Q: What does PBEsol give for 4H-SiC [P6$_{3}$mc] (started as P63mc)?
A: The E$_{form}$ is -0.27 eV per atom.
Measurements on it find a formation enthalpy of -66.6 kJ/mol (4H).

Task: estimate the SevenNet-l3i5 (machine-learned potential) result for L12 PtCo$_{3}$ (at 5 GPa) (remark: without LO-TO splitting).
Answer: highest phonon wavenumber at q = 0 (without LO–TO splitting) 234 cm⁻¹

Q: What does PBEsol give for TiMoCo4 [F-43m]?
A: The mean atomic volume is 11.6 Å3/atom.

Q: What does PBE+D3(BJ) give for Ta3MoS5Se3 [Cm] (remark: doubtful)?
A: The DOS within ~0.4 eV of E$_{F}$ is 0.545 states/eV per atom.

Q: What does PBEsol give for Ni$_{3}$Pd$_{3}$FeMn [P$\bar{4}$m2] (-2% biaxial strain in the (001) plane)?
A: The magnetic moment per atom is 1.19 μB/atom.

Q: What does LAK give for a sheet of HfZrS4 (+2% biaxial strain in its plane)?
A: The computed lowest direct bandgap is 1.906 eV.

Q: What does rev-vdW-DF2 give for PtHfS$_{4}$ [P2/m]?
A: The computed lowest direct bandgap is 0.896 eV.

Q: What does PBE give for Ba2HgB2O6 [R-3m] (at 8 GPa)?
A: The mean atomic volume is 13.3 Å3/atom.

Q: What does PET-OMat-S (machine-learned potential) give for ilmenite-type SnMnO$_{3}$ [R$\bar{3}$]?
A: The mean atomic volume is 12.6 Å3/atom.
In experiments on SnMnO3 (R-3), the volume is 12.02 Å³/atom (diffraction).

Q: What does LDA give for MoHfCO [P3m1]?
A: The DOS within ~0.2 eV of E$_{F}$ is 0.390 states/eV per atom and the average Fermi velocity is 2.483 10⁵ m/s.

Q: What does GFN1-xTB (tight binding) give for zinc blende Sn$_{0.5}$Ge$_{0.5}$?
A: The polycrystalline shear modulus in the Voigt-Reuss-Hill approximation is 22.31 GPa, the Young's modulus (Voigt–Reuss–Hill average) is 60.06 GPa, the elastic tensor component C$_{11}$ is 86.21 GPa, the elastic tensor component C$_{12}$ is 54.32 GPa and the elastic tensor component C$_{44}$ is 27.95 GPa.

Task: estimate the PBE result for Al$_{2}$GaInO$_{6}$ [R3] (-1.6% biaxial strain in the (0001) plane).
Answer: electron band mass 0.29 m_0